First-principles data

When a (10-11) slab of hexagonal SrRu2O6 (space group P6_3/mcm, no. 193) (4.1 Å thick film) is calculated with HSE06, the theoretical band gap Eg is 0.69 eV. Experiment gives bulk SrRu2O6 (P-31m) a band gap of 0.4 eV (single crystal, 10 K, Ru L3 RIXS).
When a (0 0 1) slab of pyroxene-type BiGaO3 (14.9 Å thick film) is calculated with HSE06, the theoretical band gap Eg is 3.01 eV.
When a (1 1 0) slab of tetragonal Mg3IrAu2 (space group P4/mmm, no. 123) (4.4 Å thick film) is calculated with MS0, the theoretical band gap Eg is 0.00 eV.
When triclinic Rb2InBiBr4Cl2 (space group P1, no. 1) is calculated with r2SCAN+D4, the theoretical band gap Eg is 2.00 eV.
When a (1 1 0) slab of tetragonal TaNb2Mn3 (space group P4/mmm, no. 123) (6.4 Å thick film) is calculated with HSE06, the theoretical band gap Eg is 0.00 eV.
When a two-dimensional (2D) nanosheet of monoclinic Mo2ReSSe5 (space group Cm, no. 8) (2-layer-thick film) is calculated with optB88-vdW, the theoretical band gap Eg is 0.00 eV.
When a (10-10) slab of hexagonal Fr3OI (space group P6_3/mmc, no. 194) (7.0 Å thick film) is calculated with HSE06, the theoretical band gap Eg is 2.40 eV.
When orthorhombic RuIrCo3 (space group Imm2, no. 44) is calculated with HSE06, the theoretical band gap Eg is 0.00 eV.